Simulation summary

Q: What does HSE06 give for β-TaON (P21/c)?
A: The calculated electronic band gap is 3.13 eV.
In the lab, it shows an optical gap of 2.4 eV (at an unstated temperature, by diffuse reflectance).